Computed values

Within HSE06+D3, LaFClI [#160] is found to have a calculated band gap of 4.21 eV.
ordered CuS0.5Te0.5 [#115] was studied in DFT (PBEsol), where its calculated band gap equals 0.00 eV.
MnIr3 [#123] (under biaxial strain of +2.25% in the (110) plane) was studied in MS1 (remark: not the ground state), where its calculated band gap equals 0.00 eV.
alpha-PtO2 [#186] (under biaxial strain of -1% in the (0001) plane) was studied in B3LYP, where its calculated band gap equals 3.40 eV. In the lab, PtO2 (P-3m1) shows a band gap of 1.3 eV (film, optical).
ScAlNAs [R3m] (on the lattice of GaAlNAs) was studied in hybrid DFT (HSE06), where its calculated band gap equals 0.00 eV.
C2INO [P-1] (on the lattice of C2BrNO) was studied in HSE06+D3, where its calculated band gap equals 3.20 eV.
Within hybrid DFT (HSE06), CuO [#131] (+1.2% axial strain in the [001] direction) is found to have a calculated band gap of 0.00 eV.
Within DFT (LDA), BaLu2Ag3 [#123] is found to have a calculated band gap of 0.00 eV.
BiSb3O8 [#5] (under biaxial strain of +3% in the (001) plane) was studied in hybrid DFT (HSE06), where its calculated band gap equals 3.51 eV.
Mg2BC2 [#139] was studied in optB86b-vdW, where its calculated band gap equals 0.00 eV.
Within DFT (LDA), NbMoPd [#129] (under biaxial strain of -2% in the (001) plane) is found to have a calculated band gap of 0.00 eV.
Within BLYP, Nb6Cu3Ag [#38] (under biaxial strain of -2.25% in the (010) plane) is found to have a calculated band gap of 0.00 eV.
Within PBEsol0, CdInPS [#160] (+1.2% axial strain in the [0001] direction) is found to have a calculated band gap of 2.00 eV.
Rb2NaInI4 [P2/m] was studied in SCAN+rVV10, where its calculated band gap equals 3.02 eV.
Within PBEsol+DMFT, ScNbW4 [#216] is found to have a calculated band gap of 0.00 eV.
F [I4/m] (at 1 GPa) was studied in r2SCAN+D3(BJ) (remark: doubtful), where its calculated band gap equals 3.94 eV.
Within DFT (LDA), CaCu3 [#166] is found to have a calculated band gap of 0.00 eV.
Sn3PbS8 [#89] was studied in hybrid DFT (HSE06), where its calculated band gap equals 0.00 eV.
Mn4S3Te [Cm] (on the lattice of Cd4S3Te) was studied in vdW-DF-cx, where its calculated band gap equals 0.20 eV.
Within hybrid DFT (HSE06), Cs2LaBiS4 [#10] is found to have a calculated band gap of 2.57 eV.
BaRhAu2 [#166] (with the lattice vectors of BaRhCu2) was studied in hybrid DFT (HSE06), where its calculated band gap equals 0.00 eV.
Ti3Pt2Au [#123] (with the lattice vectors of Sc3Pt2Au) was studied in DFT (r2SCAN), where its calculated band gap equals 0.00 eV.
Within DD-r2SCANH, SrSc2HfO6 [P-3m1] is found to have a calculated band gap of 5.87 eV.
Within HSE12s, Pd2NiSn [P4/mmm] is found to have a calculated band gap of 0.00 eV.
Within PBEsol+DMFT, CoNi2Cu [#123] (with the lattice vectors of CoPt2Cu) is found to have a calculated band gap of 0.00 eV.
CsRbIn2O4 [#82] was studied in DFT (PBEsol), where its calculated band gap equals 1.84 eV.
CuPbGeAs3 [#1] was studied in optB86b-vdW, where its calculated band gap equals 0.00 eV.
Within DFT (PBEsol), Sr4N2HBr [#166] is found to have a calculated band gap of 1.90 eV.
Pt2In2Sn [#164] was studied in hybrid DFT (HSE06), where its calculated band gap equals 0.00 eV.
BaFI [#187] was studied in hybrid DFT (HSE06), where its calculated band gap equals 4.53 eV.
Within hybrid DFT (HSE06), RbMgAuSe2 [#13] (with the lattice vectors of KMgAuSe2) is found to have a calculated band gap of 3.03 eV.
Ga3In2N4Sb [#44] was studied in DFT (LDA), where its calculated band gap equals 0.00 eV.